## Ba3Sr3GaBiO2 (P-4m2)
r2SCAN+rVV10 results
computed VBM–CBM gap: 0.00 eV

## HfTiV4H8 (I-4)
PBE results
computed VBM–CBM gap: 0.00 eV

## ordered Sn0.5Ge0.5Se2 (C2/m)
optB86b-vdW results
computed VBM–CBM gap: 0.00 eV

## TiAs (P6_3/mmc), (11-20) face, film 3.6 angstroms in thickness
r2SCAN results
computed VBM–CBM gap: 0.00 eV

## antifluorite Li2S (Fm-3m), (110) face, film 8.1 angstroms in thickness
WC results
computed VBM–CBM gap: 3.68 eV

## GeSi2C2Sn (I-4m2)
r2SCAN+rVV10 results
computed VBM–CBM gap: 0.00 eV

## PdTeSe (P2_13)
HSE06 results
computed VBM–CBM gap: 0.00 eV

## InTiF4 (P-43m), (110) face, film 7.2 angstroms in thickness
r2SCAN results
computed VBM–CBM gap: 0.77 eV

## zinc-blende ZnS (F-43m)
revPBE results
computed VBM–CBM gap: 2.14 eV
experiment: band gap 3.7 eV (zincblende, 300 K)

## strontiofluorite (SrF2), (110) face, film 8.2 angstroms in thickness
PBE results
remark: doubtful
computed VBM–CBM gap: 6.05 eV

## Co2PtNiAl4 (P4/mmm), (110) face, film 9.9 angstroms in thickness
PBEsol results
computed VBM–CBM gap: 0.00 eV

## LaZnSbO (P4/nmm), (100) face, film 6.3 angstroms in thickness
HSEsol results
remark: doubtful: the step to a band edge, which was taken from another method's bands, may not hold here
computed VBM–CBM gap: 0.67 eV

## MgIn (P4/mmm)
PBE results
computed VBM–CBM gap: 0.00 eV

## PbSnSe2 (P4/nmm), (100) face, film 8.7 angstroms in thickness
HSE06 results
computed VBM–CBM gap: 1.37 eV

## MoSTe (Cm), two-dimensional structure, N = 3 layers
HSE06@PBE results
computed VBM–CBM gap: 1.27 eV

## Mo2Se3Te (Cm), sheet, 1 layer
LDA results
computed VBM–CBM gap: 1.41 eV
experiment: Mo2Se3Te (alloy, P63/mmc): optical gap 1.42 eV (1 layer, photoluminescence peak)

## Ba2ZrSnO6 (Fm-3m)
GLLB-SC results
computed VBM–CBM gap: 7.20 eV
experiment: BaZr0.5Sn0.5O3 (alloy, Pm-3m): band gap 4.2 eV (UV-vis diffuse reflectance at room temperature)

## NaYF4 (R-3m), (11-20) face, film 7.9 angstroms in thickness
PBE results
remark: doubtful
computed VBM–CBM gap: 6.17 eV

## PbSn3O4 (P4mm), sheet, 3 layers
LDA results
computed VBM–CBM gap: 0.45 eV

## zinc-blende SiC, (110) face, hydrogen-terminated film, 9.2 Å thick
PBEsol+D3 results
computed VBM–CBM gap: 1.97 eV
experiment: bulk SiC (3C, F-43m): band gap 2.36 eV (300 K)

## Hf2Zr3C2N3 (Immm), (010) face, film 6.8 angstroms in thickness
PBEsol results
computed VBM–CBM gap: 0.00 eV

## CsLuS2 (P63/mmc), (11-20) surface, 3.9 Å film
PBEsol results
computed VBM–CBM gap: 2.95 eV

## Ga4Sb3P (P-43m)
r2SCAN results
computed VBM–CBM gap: 0.20 eV

## Cd3Se2Te (P3m1), (11-20) face, film 6.6 angstroms in thickness
HSEsol results
computed VBM–CBM gap: 2.25 eV

## Sb3Ga3P2As4 (Cm)
rev-vdW-DF2 results
computed VBM–CBM gap: 0.00 eV

## Zn, (10-10) surface slab, t ≈ 12 Å, outermost Zn atoms replaced with Ag
PBEsol results
computed VBM–CBM gap: 0.00 eV

## Sb2S3 (Pnma), sheet, 1 layer
HSE06 results
computed VBM–CBM gap: 1.76 eV
experiment: bulk Sb2S3 (antimonite, Pnma): band gap 1.7 eV

## NaTiAsCl (R3m), (11-20) face, film 3.5 angstroms in thickness
LDA results
computed VBM–CBM gap: 0.00 eV

## ordered GaP0.5As0.5 (P3m1), (11-20) face, film 5.9 angstroms in thickness
HSE06@PBE results
computed VBM–CBM gap: 1.57 eV
experiment: bulk GaP0.5As0.5 (alloy, F-43m): band gap 2.05 eV

## LaNi2SnSi (I4mm), (100) face, film 6.4 angstroms in thickness
r2SCAN results
computed VBM–CBM gap: 0.00 eV

## ordered Mg0.5Zn0.5O (Cmmm)
r2SCAN results
computed VBM–CBM gap: 2.48 eV
experiment: Mg0.5Zn0.5O (alloy): band gap 4.5 eV (film)

## rock-salt LiBr (Fm-3m), (001) surface, 10.8 Å film
LDA results
computed VBM–CBM gap: 4.90 eV
experiment: bulk LiBr (NaCl structure, Fm-3m): band gap 7.95 eV